Formula; Space group; System; Method; Remark; Result; measured
In4SeS3; P-3m1; +2% biaxial strain in the (0001) plane, other dimensions held; r²SCAN+D3(BJ); -; "reciprocal of the direction-averaged inverse hole effective mass 0.289 mₑ; energy relative to the unstrained structure 6.673 meV atom⁻¹; direction-averaged in-plane stress σip (positive for tension) 1.937 GPa"; -
CrSi₂; P6₄22, no. 181; -; MACE-MPA-0 (machine-learned potential); -; average volume per atom 12 Å³/atom; volume = 12.02 Å³/atom (diffraction)
LiAu₇O₄; C2/m, no. 12; -; PBE+D4; -; calculated energy gap 0.4 eV; -
Ti₃SiO₈; P2/m, no. 10; -3.6% biaxial strain in the (001) plane; GFN1-xTB (tight binding); -; calculated minimum direct band gap 1.404 eV; -
CdZnSi₂O₆; R3, no. 146; +4.5% biaxial strain in the (0001) plane, other dimensions held; r²SCAN; doubtful; reciprocal of the direction-averaged inverse hole effective mass 2.350 mₑ; -
HfTiN₂; P4/mmm, no. 123; -; GGA-PBEsol; -; "ρ 10.11 g/cc; average distance from each atom to its closest neighbor 2.183 Å; cell parameter a 3.094 Å; lattice parameter c 4.366 Å; average of the 6 shortest interatomic distances from the Ti site 2.186 Å"; -
ScIn₂AlO₆; P6̄m2, no. 187; -; MACE-MPA-0 (machine-learned potential); -; average volume per atom 12 Å³/atom; -
Tl₄AgInH₈; Cmmm, no. 65; on the lattice of Cs4AgInH8; WC; -; DOS within ~0.4 eV of EF 0.218 states/eV per atom; -
Mo₄SeTe₇; Pm, no. 6; -1.5% biaxial strain in the (001) plane; rev-vdW-DF2; doubtful; "reciprocal of the direction-averaged inverse hole effective mass 0.809 mₑ; energy relative to the unstrained structure 5.780 meV atom⁻¹"; -
AlSb; -; -; GGA-PBE; -; average volume per atom 30 Å³/atom; volume = 28.86 Å³/atom (diffraction)
KO₃Cl; Pnma, no. 62; +4.5% shear strain between [001] and [100]; GGA-PBE; -; calculated energy gap 5.5 eV; unstrained KO3Cl (P21/m): band gap = 8.0 eV (reflection and photoemission yield spectra)
As2S2Te; I41md; -; r²SCAN+D3(BJ); -; reciprocal of the direction-averaged inverse hole effective mass 1.162 mₑ; -